First-principles data

We ran DFT-PBE on Hg4Te3S [P-43m] and found that its K_0 is 38 GPa. We ran DFT-PBEsol on Heusler HfCu2Al [Fm-3m] (remark: without LO-TO splitting) and found that its highest phonon wavenumber at q = 0 (without LO–TO splitting) is 263 cm^-1. Experimentally, Si0.5Ge0.5 (alloy, amorphous) has an optical gap of 1.45 eV (film, hydrogenated a-Si,Ge:H, about 50 at.% Ge, glow discharge, Tauc plot). We ran DFT-HSE06 on SiGe [Pmma] and found that its theoretical energy gap is 0.96 eV. When B2 AgLu is calculated with DFT-r2SCAN, the average volume per atom is 22.1 A^3/atom. When V2Ti4CN [P-3m1] is calculated with DFT-PBEsol, the enthalpy of formation is -0.62 eV/atom. Measurements on Cd (P63/mmc) find a volume of 21.59 Å³/atom (diffraction). When hcp Cd is calculated with DFT-r2SCAN, the average volume per atom is 22.0 A^3/atom. When In2SbP [P-4m2] is calculated with PET-OMAD-S (machine-learned potential), the shear modulus (VRH average) is 23.15 GPa, the Hill Young's modulus E_H is 60.34 GPa, the highest Gamma-point phonon wavenumber of the calculated cell is 285.5 cm^-1, the ΔH_mix relative to InP (F-43m) and InSb (F-43m) is 42.96 meV per atom, the Poisson's ratio (Voigt–Reuss–Hill average) is 0.303 and the aggregate compressional wave velocity V_P is 3.916 km/s. When BP [Fm-3m] is calculated with DFT-PBE, the average DOS within approximately ±0.2 eV of the Fermi level is 0.380 states/eV per atom and the Fermi velocity averaged over the Fermi surface is 11.02 10⁵ m/s.